NiAu3 (P63/mmc, #194) was studied in HSEsol, where its N(E) within ~0.2 eV of EF equals 0.330 states/eV per atom.
Within GGA-PBEsol, KSrIrH6 (F-43m) is found to have a formation enthalpy of -0.58 eV/atom.
Within PET-OMat-S (machine-learned potential), SrMgPtGe2 (I-4m2) is found to have an isotropic shear modulus μ (Hill approximation) of 39.73 GPa, an isotropic Young's modulus in the Voigt–Reuss–Hill (VRH) scheme of 100.0 GPa, an elastic constant C11 of 111.5 GPa, an elastic constant C12 of 36.97 GPa, an elastic constant C13 of 49.64 GPa and an elastic constant C33 of 131.3 GPa.
D1a Ni4W was studied in rev-vdW-DF2 (remark: doubtful: it includes the strain energy of another functional's geometry), where its formation enthalpy equals -0.12 eV/atom.
Within GGA-PBEsol, PtRh2 (Cmcm, #63) is found to have a formation enthalpy of 0.04 eV/atom.
Within DD-PBE0, NbIrPb (F-43m, #216) is found to have a calculated Eg (direct) of 1.357 eV.
LiHfPtAl (F-43m, #216) was studied in GGA-PBEsol, where its elastic constant C44 equals 116.0 GPa, its VRH Poisson's ratio equals 0.260, its polycrystalline P-wave velocity equals 4.867 km/s, its polycrystalline transverse sound velocity equals 2.773 km/s and its θD^el equals 369.6 K.
Within HSE, Li2CdSiSe4 (I-4, #82) (remark: without LO-TO splitting) is found to have an ω_max(Γ) of 420 cm^-1.
BaSr3Ti4O12 (P4/mmm) was studied in r²SCAN, where its formation enthalpy equals -3.44 eV/atom.
NiAs-type aluminum arsenide (+1.2% biaxial strain in the (0001) plane) was studied in PET-MAD-S 1.6 (machine-learned potential), where its E_strain equals 2.663 meV per atom and its average of the two in-plane principal stresses (tension taken as positive) equals 1.933 GPa.
Sn3S2Se2Te2 (P3m1, #156) was studied in r2SCAN+D3(BJ), where its N(E) within ~0.2 eV of EF equals 0.208 states/eV per atom.
Within HISS, ordered In0.5Al0.5Y2Zn (R-3m, #166) is found to have a calculated band gap of 0.00 eV.
Within HSE, MgPb2Sn2S5 (Imm2) is found to have a calculated Eg (direct) of 0.745 eV.
Within MACE-MPA-0+D3(BJ) (machine-learned potential), Sc2Se3 (scandium(III) selenide) (C2/m, #12) is found to have a minimum optical phonon frequency ω_min at the Γ point (imaginary modes negative) of 58.14 cm^-1.
CaCuP (P63/mmc) was studied in PBEsol+D3, where its atomic volume equals 17.3 Å3/atom.
KSnH (Ama2, #40) was studied in GGA-PBEsol, where its polycrystalline transverse sound velocity equals 1.674 km/s and its θD^el equals 185.4 K.
Within MACE-MPA-0 (machine-learned potential), rhombohedral BTO (-0.8% biaxial strain in the (11-20) plane) is found to have an E_strain of 1.296 meV per atom and an average of the two in-plane principal stresses (tension taken as positive) of -1.958 GPa.
ZrPtGe (P63mc, #186) was studied in r2SCAN+rVV10, where its N(E) within ~0.2 eV of EF equals 0.235 states/eV per atom.
Within r²SCAN, CaCdSn2P4 (I-4, #82) is found to have a formation enthalpy of -0.35 eV/atom.
TaWMoN3 (R3, #146) was studied in r2SCAN+D3(BJ)-ATM, where its formation enthalpy equals -0.69 eV/atom.
Within SevenNet-l3i5 (machine-learned potential), ordered In0.75Ga0.25P0.25Sb0.75 (Pm, #6) (+4.5% shear strain between [001] and [010]) (remark: without LO-TO splitting) is found to have an ω_max(Γ) of 295 cm^-1.
Within PBEsol+SOC, FeIr4 (R-3m, #166) is found to have a calculated band gap of 0.00 eV.
ordered Hf0.5Zr0.5SeTe (P-3m1, #164) was studied in HSE (remark: doubtful: it includes the strain energy of another functional's geometry), where its formation enthalpy equals -1.28 eV/atom.
SnPtS2TeSe (C2/m) (+1.2% uniaxial strain along [010]) was studied in N12-SX, where its calculated band gap equals 1.13 eV.
Within rev-vdW-DF2, ordered AuIn0.5Ga0.5Se0.5Te1.5 (P1, #1) (at 6 GPa) is found to have a calculated band gap of 0.36 eV.
Pd3Ga2B (Pmm2, #25) was studied in r²SCAN, where its atomic volume equals 13.9 Å3/atom.
Na3InP2 (Ibam) was studied in DSH, where its calculated Eg (direct) equals 1.793 eV. When Na3InP2 (P21/c) is measured, the band gap is 1.37 eV (powder, UV-Vis reflectance).
Within SevenNet-l3i5 (machine-learned potential), Ca2AuB (R3m) is found to have a K0 of 26 GPa.
Pd3In (Pm-3m, #221) (+0.8% uniaxial strain along [110]) was studied in r²SCAN, where its calculated density equals 11.25 g/cm3, its mean nearest-neighbor separation equals 2.823 Å, its d_min(Pd–first shell) equals 2.823 Å, its largest Pd–ligand distance in the first coordination shell equals 2.850 Å and its mean transverse strain ε_trans equals -0.310 %.
Within GGA-PBEsol, Ga3P2As (Pmn21, #31) is found to have an atomic volume of 20.9 Å3/atom.
Within PET-OMAD-S (machine-learned potential), NaSbN2 (R-3m, #166) (remark: without LO-TO splitting) is found to have an ω_max(Γ) of 561 cm^-1.
Within LDA, GaAl2PSb2 (P3m1, #156) is found to have a θD^el of 328.9 K.